formula & symmetry & case & functional & remark & result & experimental value \\
\hline
Cd₂Sc & I4₁/amd & at the lattice parameters of ScZn₂ & revPBE & - & density of states within about 0.4 eV of the Fermi level 0.688 states/eV per atom & - \\
O₆RuSr₂Zr & C2/m & [100] axis strained uniaxially by +1.5% & GGA-PBE & - & net magnetic moment 0.2 μB/atom & - \\
GaS & - & atomically thin sheet & GGA-PBE & - & calculated band gap 2.4 eV & - \\
Ba₂MoO₆Ti & P4/mmm & - & WC & - & density of states within about 0.2 eV of the Fermi level 0.270 states/eV per atom & - \\
α-AuTi₃ & Pm3̄m & - & EAM (force field) & - & volume 18 Å³/atom & volume = 17.83 Å³/atom (diffraction) \\
Ba2BiTaO6 & R-3 & -1.6% biaxial strain in the (0001) plane & B3LYP+D3(BJ)-ATM & - & calculated band gap 4.0 eV & Ba2BiTaO6 (R-3): band gap = 3.2 eV (film, 40 nm, optical absorption) \\
Ca4Mn6MoO16 & Fmm2 & - & PBE+U & - & volume 16 Å³/atom & - \\
O₄SiTi & P4̄2₁m & - & GGA-PBE & without LO-TO splitting & highest zone-center phonon frequency 834 cm-1 & - \\
MgZnO2 & Cm & -0.75% biaxial strain in the (001) plane & GGA-PBEsol & without LO-TO splitting & highest zone-center phonon frequency 551 cm-1 & - \\
Fe₆Ge₃LuSi₃ & P6̄m2 & [0001] axis strained uniaxially by +1.6% & SevenNet-l3i5 (machine-learned potential) & - & volume 13 Å³/atom & - \\
B2 RuAl & Pm-3m & +2% biaxial strain in the (001) plane & r2SCAN+rVV10 & - & density of states within about 0.2 eV of the Fermi level 0.763 states/eV per atom; mean Fermi velocity 5.729 10⁵ m/s & - \\
Mg₂O₃Zn & P3̄m1 & uniaxially strained by +3% along [0001], zero transverse strain & revPBE+D3(BJ) & - & calculated smallest direct gap 3.065 eV & - \\
AlInSeTe & P3m1 & - & DFT-LDA & doubtful: it includes the strain energy of another functional's geometry & formation energy -0.4 eV/atom & - \\
ordered W₀.₅Mo₀.₅O₃ & - & atomically thin sheet & PBEsol+U & - & calculated band gap 0.4 eV & - \\
GeN₄Si₂ & P2₁/m & [010] axis strained uniaxially by -2% & GFN1-xTB (tight binding) & without LO-TO splitting & highest zone-center phonon frequency 865 cm-1 & - \\
GeSeSnTe & - & atomically thin sheet, +0.8% uniaxial strain along the shortest lattice vector & HSE06@PBE & doubtful & electron affinity 3.1 eV & - \\